First-principles data

formula & space group & system & experiment & functional & remark & average volume per atom [Å^3/atom] \\
\hline
MnFePtCo & #44 & -3.6% [100] uniaxial strain & - & DFT-HSE06 & doubtful: it relaxed to a cell whose proportions differ from the given one's by over 8% & 14.0 \\
ZnPbO3 & R-3 & - & - & MACE-MPA-0 (machine-learned potential) & - & 12.8 \\
RbLi3S2 & C2/m & +0.75% biaxial strain in the (100) plane & - & DFT (LDA) & - & 19.3 \\
Zr$_3$PdSi$_3$ & #12 & biaxially strained by +4.5% in the (001) plane & - & PET-OMAD-S (machine-learned potential) & - & 17.9 \\
beta1-Ni$_3$Si & - & biaxially strained by +1% in the (110) plane & - & DFT (LDA) & - & 10.2 \\
Li$_3$NpS$_4$ & #15 & - & - & DFT-PBEsol & - & 17.9 \\
1T-HfSe$_2$ & #164 & +3% [1$\bar{1}$00] uniaxial strain & - & DFT (LDA) & - & 23.4 \\
RhSn2 & Fm-3m & - & RhSn2 (I4/mcm): volume 19.25 Å³/atom (diffraction) & DFT-r2SCAN & - & 21.4 \\
rutile-type IrO$_2$ & - & - & volume 10.68 Å³/atom (diffraction) & SCAN & - & 10.6 \\
C$_{10}$H$_{22}$Cl$_4$Se$_2$Sn & #15 & pressure: 2 GPa & C10H22Cl4Se2Sn (C2/c) at ambient pressure: volume 11.67 Å³/atom (120 K, diffraction) & rVV10 & - & 10.1 \\
Ru$_2$PtNiAl$_4$ & #99 & - & - & HISS+SOC & - & 13.0 \\
ordered Hf$_{0.4}$Ti$_{0.6}$N & #139 & - & - & DFT-r2SCAN & - & 10.4 \\
zircon-type ScVO4 & I41/amd & -1.2% uniaxial strain along [001] & unstrained ScVO4 (I41/amd): volume 11.72 Å³/atom (diffraction) & DFT-HSE06 & - & 11.7 \\
MAX-phase Ti$_2$GaC & - & -2.4% [0001] uniaxial strain & - & DFT-r2SCAN & - & 13.4 \\
ScVO3 & Pnma & +0.5% uniaxial strain along [010] & - & DFT-HSE06 & - & 10.2 \\
Y4Au4SiGe3 & Cm & -1.2% biaxial strain in the (010) plane & - & DFT-HSE06 & - & 20.3 \\